Simulation summary

Crystal  Space group  System  Method  Remark  Result  expt.
Cu2WS2Se2  -  isolated sheet, ε_biax = +1.6% in plane  GLLB-SC  -  average electron effective mass 1.13 m_0  -
hexagonal AlBNP  P-6m2  -  PBE+D3(BJ)  doubtful  minimum optical phonon frequency ω_min at the Γ point (imaginary modes negative) 50.82 cm^-1  -
trigonal GaAlP2  P3m1  ε_[11-20] = -1%, uniaxial  GFN1-xTB (tight binding)  -  volume 22 Å^3/atom  -
trigonal WMoS2Se2  P3m1  +1% biaxial strain parallel to (0001), zero out-of-plane strain  HSE06@PBE  doubtful: the k-points may have missed a band edge, or a crossing of bands  calculated E_g 1.2 eV  WMoS2Se2 (alloy, P63/mmc): optical gap = 1.74 eV (nanostructure, UV-Vis absorbance)
hexagonal Mo2S3Se  P-6m2  ordered, space group P-6m2, 15% unlike pairs  r2SCAN  doubtful: it includes the strain energy of another functional's geometry  configurational energy (P3m1 ordering taken as zero) 2.176 meV per atom  -
Ag2CO3  P21/m  +1.5% biaxial strain in the (100) plane  PBEsol  -  unit cell dimension a 3.101 angstrom; unit-cell parameter b 9.728 angstrom; lattice parameter c 5.023 angstrom; density 6.096 g cm⁻³; ⟨d_NN⟩ 1.590 angstrom; shortest center-to-vertex distance in the Ag coordination polyhedron 2.186 angstrom  Ag2CO3 (P21/m): a = 4.852, b = 9.553, c = 3.255 Å (diffraction structure refinement, on the paper's own axes); unstrained Ag2CO3 (monoclinic, P21/m): density = 6.077 g/cm³ (293 K)
monoclinic Cu2SnS3  Cc  (001)-plane biaxial strain: -1%  PBE  -  unit cell dimension a 6.642 angstrom; unit-cell parameter b 11.50 angstrom; lattice parameter c 6.776 angstrom; density 4.651 g cm⁻³; ⟨d_NN⟩ 2.327 angstrom; shortest center-to-vertex distance in the Sn coordination polyhedron 2.430 angstrom  Cu2SnS3 (Cc): a = 6.653, b = 11.537, c = 6.665 Å (single crystal, single-crystal X-ray diffraction, on the paper's own axes); unstrained Cu2SnS3 (monoclinic, Cc): density = 4.708 g/cm³ (single crystal, X-ray density)
rock-salt SrS  Fm-3m  -  PBE  -  density 3.569 g cm⁻³; ⟨d_NN⟩ 3.031 angstrom; unit cell dimension a 6.062 angstrom; mean bond length between the Sr site and its 6 nearest neighbours 3.031 angstrom  density = 3.7 g/cm³ (cubic, 288 K), a = 6.024 Å (powder, X-ray diffraction)
trigonal Hf2ZrMoN4  P3m1  -  PBEsol  -  DOS within ~0.2 eV of E_F 0.396 states/eV per atom  -
orthorhombic Pt3ZnO6  Cmmm  -  PBEsol  -  volume 11 Å^3/atom  -
VSnS4  -  isolated sheet, keeping the NbSnS4 lattice  PBEsol  -  ⟨d_NN⟩ 2.412 angstrom; thickness excluding van der Waals radii 2.770 angstrom; mean bond length between the V site and its 6 nearest neighbours 2.388 angstrom  -
orthorhombic perovskite NaZnF3  -  -  SevenNet-0 (machine-learned potential)  -  E_f -2.5 eV atom⁻¹  formation enthalpy = -1344 kJ/mol, or -2.785 eV/atom (powder, 298 K, solution calorimetry in nitric acid)
monoclinic CsCrP2Se7  C2  ε_[100] = -0.5%, uniaxial  PBE  -  calculated E_g 0.8 eV  -
ZrPtGe  P42/mmc  -  PET-MAD-S 1.6 (machine-learned potential)  -  volume 20 Å^3/atom  ZrPtGe (Pnma): volume = 16.91 Å³/atom (295 K, diffraction)
rock-salt CeS  -  -  r2SCAN  -  Poisson's ratio (Hill) 0.244; polycrystalline longitudinal sound velocity 5.141 km/s; polycrystalline transverse sound velocity 2.990 km/s; Debye temperature from elastic constants 347.4 K  -
tetragonal GaP  I4mm  at 1.5 GPa  optB88-vdW  -  incompressibility 82 GPa  GaP (zincblende, F-43m) at ambient pressure: bulk modulus = 88.7 GPa
monoclinic AlIn3Sb2As2  Pm  -  PBE  doubtful: it includes the strain energy of another functional's geometry  E_f -0.2 eV atom⁻¹  -
tetragonal Y6AlC2Pb  P4/mmm  (001)-plane biaxial strain: -1%  WC  -  volume 22 Å^3/atom  -
KLiTa2O6  R3  -  PBE  doubtful: it includes the strain energy of another functional's geometry  E_f -2.6 eV atom⁻¹  -
alpha-MnS  Fm-3m  -  rev-vdW-DF2  not the ground state  volume 16 Å^3/atom  volume = 17.82 Å³/atom (diffraction)
orthorhombic SbAlPAs  Pmm2  -  PBEsol  -  density 4.963 g cm⁻³; ⟨d_NN⟩ 2.554 angstrom; unit cell dimension a 3.915 angstrom; unit-cell parameter b 5.286 angstrom; lattice parameter c 4.117 angstrom; mean bond length between the Sb site and its 4 nearest neighbours 2.669 angstrom  -
orthorhombic TiHfO4  Cmmm  keeping the SnHfO4 lattice  GW (G0W0@PBE)  -  calculated minimum direct band gap 3.445 eV  -
rutile GeO2  P4_2/mnm  -  WC  -  calculated minimum direct band gap 1.539 eV  band gap = 4.68 eV (rutile)
cubic CsLiMoS4  F-43m  -  r2SCAN  -  volume 40 Å^3/atom  -